Calculated properties

formula, symmetry, system, theory, remark, result, measured
FNSr2(11-20) slab, R-3m, 3.8 Å thick film, PBE0@PBE, -, calculated smallest direct gap 1.976 eV, -
Mo3W, R-3m, -, r2SCAN, -, density of states within about 0.2 eV of the Fermi level 0.521 states/eV per atom; mean Fermi velocity 7.839 10⁵ m/s, -
cubic Co3O4, -, "substitutional C on the O site (CO), C doping level: 12.5%", PBE, "doubtful: the cells may be in different spin or electronic states, so their differences needn't come from the stated change", lattice constant a 8.087 Å; mean distance from the doped site to its 4 nearest neighbours 1.878 Å; change in volume per atom 2.007 %, -
As2BaCr2, I4/mmm, -, PBE, not the ground state, density of states within about 0.2 eV of the Fermi level 0.707 states/eV per atom; spin polarisation near the Fermi level -23.10 %; largest spin moment on one atom 2.239 μB, "ordered moment = 1.88 μB (ThCr2Si2 type tetragonal, for Cr, 2 K, powder neutron diffraction)"
PtHg2, P4/mmm, "Co substituting for Pt, 1 in 8", PBEsol, doubtful, density of states within about 0.4 eV of the Fermi level 0.389 states/eV per atom, -
SiTa(0001) slab, P63/mmc, 19.7 Å thick film, r2SCAN, -, calculated band gap 0.00 eV, -
TaWSSe3, P3m1, -, optB88-vdW, -, density of states within about 0.4 eV of the Fermi level 0.363 states/eV per atom, -
AsBeK4P(11-20) slab, R3m, 11.3 Å thick film, RPBE+D3, -, electron affinity 2.03 eV, -